Calculated properties

With r²SCAN, we obtain for WPt$_{2}$SSe$_{5}$ (P3m1) a D(E) averaged from about 0.2 eV below to about 0.2 eV above E$_{F}$ of 0.133 states/eV per atom.
Calculations on B19 TiAu (Pmma) ((001) plane strained biaxially by +1.5%, remaining dimensions unchanged) with MS-PBEl yield a magnetic moment per atom of 0.58 Bohr magnetons per atom.
Calculations on AgCuIn$_{2}$S$_{2}$Te$_{2}$ (C2) with r²SCAN yield an atomic volume of 27.2 Å3/atom.
Calculations on IrCoCuAl3 (P4mm) with LAK yield a magnetic moment per atom of 0.09 Bohr magnetons per atom.
Calculations on SrInAgSe$_{3}$ (Cmcm) with r²SCAN yield a lowest optical-branch frequency at the BZ center (negative for an imaginary mode) of -30.02 cm^-1.
With rev-vdW-DF2, we obtain for GaAlSeS (P3m1) (remark: without LO-TO splitting) a top zone-centre optical mode of 422 cm^-1.
With PBEsol, we obtain for ScAgO (P4/nmm) a c$_{33}$ of 111.0 GPa, a c$_{44}$ of 16.63 GPa, a ν$_{VRH}$ of 0.335, a polycrystalline longitudinal sound velocity of 4.654 km s⁻¹, a speed of sound (shear waves, polycrystal) of 2.320 km s⁻¹ and a Debye temperature Θ$_{D}$ from the average sound velocity of 312.1 K.
Calculations on ordered MgS$_{0.8}$Te$_{0.2}$ (I$\bar{4}$m2) with PBEsol+D3 yield a formation energy of -1.34 eV atom⁻¹.
With r²SCAN, we obtain for InGaAlAs3 (Imm2) a lowest optical-branch frequency at the BZ center (negative for an imaginary mode) of 62.15 cm^-1, a lattice thermal conductivity (κ$_{xx}$ + κ$_{yy}$ + κ$_{zz}$)/3 at 300 K of 21.42 W m⁻¹ K⁻¹ and an average κ$_{L}$ at 300 K (isotopically pure) of 21.57 W m⁻¹ K⁻¹.
With PBEsol, we obtain for L10 CrPt a D(E) averaged from about 0.4 eV below to about 0.4 eV above E$_{F}$ of 0.936 states/eV per atom, a maximum zone-centre phonon frequency ω$_{max}$ of the modelled cell of 311.9 cm^-1 and a max. atomic spin moment m$_{s}$ of 1.853 μ_B. In the lab, CrPt (CuAu (L1_0) type, P4/mmm) shows an ordered moment of 2.24 μB (for Cr, 298 K, neutron diffraction).
Calculations on rhombohedral Ag3AuTe2 (R32) with TPSSh yield a calculated VBM–CBM gap of 1.58 eV. As measured, Ag3AuTe2 (cubic petzite, I4132) has a band gap of 0.58 eV (powder, 300 K, UV-Vis-NIR diffuse reflectance).
Calculations on Mg$_{7}$S$_{2}$Se$_{3}$Te$_{2}$ (R3m) ((0001)-plane biaxial strain: -1%) with HSE06 yield a calculated VBM–CBM gap of 2.16 eV.
With r²SCAN, we obtain for V$_{3}$W$_{5}$ (Im$\bar{3}$m) a D(E) averaged from about 0.2 eV below to about 0.2 eV above E$_{F}$ of 0.559 states/eV per atom.
Calculations on Ti$_{2}$MoNi (P4/mmm) with SevenNet-0 (machine-learned potential) yield a formation energy of -0.42 eV atom⁻¹.
Calculations on Rb$_{4}$HClBr$_{2}$ (P2/m) with SOGGA yield an atomic volume of 35.7 Å3/atom.
With PET-OMat-S (machine-learned potential), we obtain for NiPdIn4 (P4/mmm) a bulk modulus B$_{0}$ of 73 GPa.
With PBEsol, we obtain for Nb$_{5}$VCN$_{5}$ (P3m1) (remark: without LO-TO splitting) a top zone-centre optical mode of 695 cm^-1.
Calculations on HfThCl8 (I-4m2) with EV93 yield a calculated minimum direct band gap of 3.727 eV.
With HSE06, we obtain for L12 CoPt$_{3}$ a lowest optical-branch frequency at the BZ center (negative for an imaginary mode) of 113.4 cm^-1.
With PBEsol, we obtain for Ca6Se3O2 (C2/m) (+1% biaxial strain in the (001) plane, other dimensions held) (remark: without LO-TO splitting) a top zone-centre optical mode of 295 cm^-1.
Calculations on Rh$_{2}$CuZn$_{3}$ (Cmmm) (cell parameters taken from Rh$_{2}$AgZn$_{3}$) with r²SCAN (remark: without LO-TO splitting) yield a top zone-centre optical mode of 231 cm^-1.
With r²SCAN, we obtain for Mo6AgNi (Pm-3) a formation energy of 0.26 eV atom⁻¹.
Calculations on Cu$_{2}$HgGeTeSSe$_{2}$ (P1) with HSE06 (remark: doubtful) yield a calculated minimum direct band gap of 0.602 eV.
With r²SCAN, we obtain for Sn$_{6}$STe$_{5}$ (P$\bar{3}$m1) (at p = 3 GPa) a lowest optical-branch frequency at the BZ center (negative for an imaginary mode) of -37.95 cm^-1.
With PET-OMAD-S (machine-learned potential), we obtain for SrCa$_{2}$LiN (P4/mmm) a lowest optical-branch frequency at the BZ center (negative for an imaginary mode) of 106.0 cm^-1.
With PET-OMAD-S+D3(BJ) (machine-learned potential), we obtain for ordered Mg$_{0.2}$Zn$_{0.8}$S (R3m) a bulk modulus B$_{0}$ of 76 GPa.
With evGW0@r2SCAN, we obtain for Ag$_{2}$ZnGeSe$_{2}$Te$_{2}$ (C2) a calculated VBM–CBM gap of 0.31 eV.
With AM05+SOC, we obtain for CaLaIrZn (Amm2) a calculated VBM–CBM gap of 0.00 eV.
Calculations on SrPtAs$_{2}$ (P2/m) with PBEsol yield a bulk modulus B$_{0}$ of 65 GPa.
With PBEsol, we obtain for Ru4AlGa3 (Im-3m) a formation energy of -0.39 eV atom⁻¹.
With r2SCAN+SOC, we obtain for HfScAg$_{8}$ (P4/m) an atomic volume of 17.7 Å3/atom.
With HSE06, we obtain for TiMnCoGe (F-43m) an atomic volume of 11.9 Å3/atom.